C14 HfFe2 by SCAN → density of states within about 0.4 eV of the Fermi level 0.564 states/eV per atom, spin polarisation near the Fermi level -8.81 %, largest spin moment on one atom 2.398 μB
NbBr4 (space group C2/m, no. 12) by DFT-LDA → volume 26.1 Å³ per atom [measured: volume 28.93 Å³/atom (298 K, diffraction)]
Ga2AlPAs2 (space group Imm2, no. 44) by DFT (PBEsol) → hole mass (harmonic mean over directions) 0.167 m_e, shear modulus (Hill average) 44.26 GPa, Young's modulus (Hill average) 111.0 GPa, Poisson's ratio (Hill average) 0.254, Vickers hardness (empirical estimate) 6.683 GPa
perovskite KTaO3, -1.2% biaxial strain in the (001) plane by HSE06 hybrid DFT → computed band gap 3.13 eV [measured: unstrained KTaO3 (perovskite, Pm-3m): band gap 3.5 eV]
ordered MnGa0.75Al0.25 (space group Pmmm, no. 47) by DFT (PBEsol) → density of states within about 0.2 eV of the Fermi level 0.479 states/eV per atom, spin polarisation near the Fermi level -28.04 %, largest spin moment on one atom 2.383 μB
SiC (space group P63/mmc, no. 194) by r2SCAN meta-GGA (remark: doubtful: it includes the strain energy of another functional's geometry) → energy relative to the P63mc structure 888.0 meV/atom
SrBaHf2O6 (space group P4/mmm) by SevenNet-l3i5 (machine-learned potential) → elastic constant C44 82.31 GPa, Poisson's ratio (Hill average) 0.249, longitudinal speed of sound in a polycrystal 6.111 km/s, transverse speed of sound in a polycrystal 3.531 km/s, elastic Debye temperature 478.3 K
SbI2, ultrathin sheet by DFT (PBE) → density of states within about 0.2 eV of the Fermi level 0.541 states/eV per atom